Simulation summary

WCrNi (space group Imma, no. 74), +2% equibiaxial strain in (010)
functional: r2SCAN
N(E) within ~0.2 eV of E_F: 1.117 states/eV per atom
average of the two in-plane principal stresses (tension taken as positive): 7.529 GPa

C16H20Te2 (space group P-1)
functional: DD-PBE0
theoretical E_g (direct): 3.877 eV

Pt2Pd8MgInGe2 (space group I4/mmm), +2.4% biaxial strain in the (001) plane
functional: r2SCAN
volume per atom: 16.3 A^3/atom

Zr3Nb2Se10 (space group C2/m)
functional: r2SCAN+D3(BJ)
volume per atom: 23.9 A^3/atom

Cs₅AuAs₂ (space group R3̄m, no. 166)
functional: B1WC
theoretical VBM–CBM gap: 1.54 eV

Ga₅Al₂Sb₇ (space group I4̄m2, no. 119)
functional: r2SCAN
volume per atom: 29.1 A^3/atom

CaCrMoO₆ (space group Cm, no. 8)
functional: PBEsol
volume per atom: 14.8 A^3/atom

Heusler Co₂MnGa (space group Fm3̄m, no. 225)
functional: LDA (VWN)
N(E) within ~0.2 eV of E_F: 0.559 states/eV per atom
avg. Fermi velocity v_F: 1.842 10⁵ m/s
spin polarization ratio near the Fermi energy: 79.00 %
maximum site-projected spin moment: 2.567 μ_B
observed: ordered moment = 3 μB (L21, for Mn)

C₅H₆N₂O₅ (space group P1̄, no. 2)
functional: rVV10
longest N bond length in the first coordination shell: 1.044 Å

TaTi₃C₂Ge₂ (space group Pmm2, no. 25), [001] axis strained uniaxially by -1.6%
functional: r2SCAN
volume per atom: 14.2 A^3/atom

PbRh₂S₆ (space group P3̄1m, no. 162)
functional: r2SCAN-L
remark: doubtful: it includes the strain energy of another functional's geometry
formation enthalpy: -0.28 eV atom⁻¹

Fe4Pt3Ag2 (space group C2/m)
functional: EAM (force field)
Hill shear modulus: 56.92 GPa
modulus of elasticity (Hill average): 155.3 GPa
Poisson's ratio (Voigt–Reuss–Hill average): 0.364
longitudinal sound speed in the polycrystalline material: 4.367 km/s
S-wave velocity of the polycrystalline material: 2.018 km/s
θ_D^el: 284.1 K

SiO2 (space group I41/amd), started as anatase
functional: SCAN+rVV10
formation enthalpy: -2.94 eV atom⁻¹
observed: SiO2 (low quartz (α-quartz), P3121): formation enthalpy = -910.9 kJ/mol (298 K)

Au₅Co (space group Cmmm, no. 65)
functional: MS-PBEl
N(E) within ~0.2 eV of E_F: 1.217 states/eV per atom
spin polarization ratio near the Fermi energy: -77.83 %
maximum site-projected spin moment: 2.024 μ_B

ScRh₂Ga₄ (space group R3̄m, no. 166)
functional: MACE-MPA-0 (machine-learned potential)
bulk modulus B_0: 110 GPa

Mo₁₆AgAu (space group C2/m, no. 12), [100] axis strained uniaxially by -0.8%
functional: PET-MAD-S 1.6 (machine-learned potential)
volume per atom: 16.0 A^3/atom

CuClI (space group P1, no. 1), P1 ordering, 62% unlike pairs
functional: LDA
N(E) within ~0.4 eV of E_F: 0.578 states/eV per atom

MgGaAlSe₂TeS (space group P1, no. 1)
functional: PBEsol
cell parameter a: 6.698 Å
lattice parameter b: 8.240 Å
cell parameter along the c axis: 10.62 Å
density: 4.032 g cm⁻³
average nearest-neighbor distance ⟨d_NN⟩: 2.397 Å

CClN (space group Imm2, no. 44)
functional: LDA
volume per atom: 19.0 A^3/atom
observed: CClN (Pmmn): volume = 21.63 Å³/atom (diffraction)

SrPdCuZn (space group R3m, no. 160)
functional: PBEsol
N(E) within ~0.2 eV of E_F: 0.416 states/eV per atom
avg. Fermi velocity v_F: 6.500 10⁵ m/s
Hill shear modulus: 25.87 GPa
modulus of elasticity (Hill average): 67.46 GPa
C11: 126.6 GPa
C12: 54.23 GPa

Mn₂Co₂Al₇ (space group C2/m, no. 12)
functional: MACE-MPA-0 (machine-learned potential)
remark: without LO-TO splitting
highest Γ-point phonon frequency: 390 1/cm

La₂RhGa₄Ge₂ (space group I4/mmm, no. 139)
functional: PBEsol
bulk modulus B_0: 84 GPa

chalcopyrite silver aluminum sulfide (space group I4̄2d, no. 122), -1% equibiaxial strain in (100)
functional: PBEsol
volume per atom: 20.6 A^3/atom
observed: unstrained AgAlS2 (I-42d): volume = 20.80 Å³/atom (diffraction)

LaIrFeB₂ (space group I4̄m2, no. 119)
functional: r2SCAN
volume per atom: 14.8 A^3/atom